{"compound": "orthorhombic MgZnSSe", "space_group": "#25", "method": "PW91", "mh* (harmonic average over directions) [m_e]": 0.440}
{"compound": "cubic MgSiNi3", "space_group": "#221", "method": "PBEsol", "calculated band gap [eV]": 0.00}
{"compound": "perovskite potassium magnesium trifluoride", "space_group": "#221", "system": "+0.8% biaxial strain in the (001) plane", "method": "WC", "average volume per atom [Å³/atom]": 12.9, "measured": "unstrained KMgF3 (Pm-3m): volume = 12.70 Å³/atom (diffraction)"}
{"compound": "rhombohedral ScInN2", "space_group": "#160", "system": "+1.5% uniaxial strain along [11-20]", "method": "PET-OMat-S (machine-learned potential)", "energy difference ΔE with respect to the unstrained lattice [meV atom⁻¹]": 1.532, "stress along the uniaxial loading direction (positive for tension) [GPa]": 2.097}
{"compound": "tetragonal InB3P4", "space_group": "#115", "method": "PET-OMat-S (machine-learned potential)", "polycrystalline shear modulus in the Voigt-Reuss-Hill approximation [GPa]": 67.03, "Hill-averaged Young's modulus [GPa]": 168.7, "c11 [GPa]": 205.7, "c12 [GPa]": 47.43, "c13 [GPa]": 84.68, "c33 [GPa]": 206.7}
{"compound": "B1 strontium sulphide", "system": "+4.5% shear strain between [001] and [110]", "method": "r2SCANh", "calculated Eg^dir [eV]": 3.840, "measured": "unstrained SrS (NaCl type, Fm-3m): smallest direct gap = 4.83 eV (single crystal, 2 K, direct gap at X point)"}
{"compound": "cubic Pd3Rh", "space_group": "#221", "method": "PBEsol", "average volume per atom [Å³/atom]": 14.3}
{"compound": "NiAs-type NiTe", "space_group": "P63/mmc", "method": "SevenNet-0 (machine-learned potential)", "average volume per atom [Å³/atom]": 18.5, "measured": "volume = 18.15 Å³/atom (diffraction)"}
{"compound": "trigonal Ag2CuAl", "space_group": "#156", "method": "PET-OMat-S (machine-learned potential)", "c44 [GPa]": 23.17, "Poisson's ratio (Voigt–Reuss–Hill average)": 0.387, "polycrystalline longitudinal sound velocity [km/s]": 4.035, "transverse acoustic velocity vT in polycrystalline form [km/s]": 1.732, "Debye temperature derived from elastic moduli [K]": 232.2}
{"compound": "B2 TiRu", "space_group": "#221", "method": "r2SCAN", "electronic DOS in a window of about ±0.2 eV centered on the Fermi energy [states/eV per atom]": 0.238, "mean carrier speed at the Fermi energy [10⁵ m/s]": 6.665}
{"compound": "hexagonal TiMo2CN2", "space_group": "#187", "method": "PBEsol", "frequency of the lowest Γ-point optical mode (negative values denote imaginary frequencies) [cm-1]": 190.5, "basal-plane ρe-ph at 300 K [μΩ·cm]": 19.59, "phonon-limited resistivity along the c axis at 300 K [μΩ·cm]": 112.1, "dimensionless electron–phonon coupling λel-ph": 0.249, "mean free path of electrons at 300 K [nm]": 9.125}
{"compound": "cubic Hg4TeSe3", "space_group": "#215", "method": "PBE", "calculated band gap [eV]": 0.00}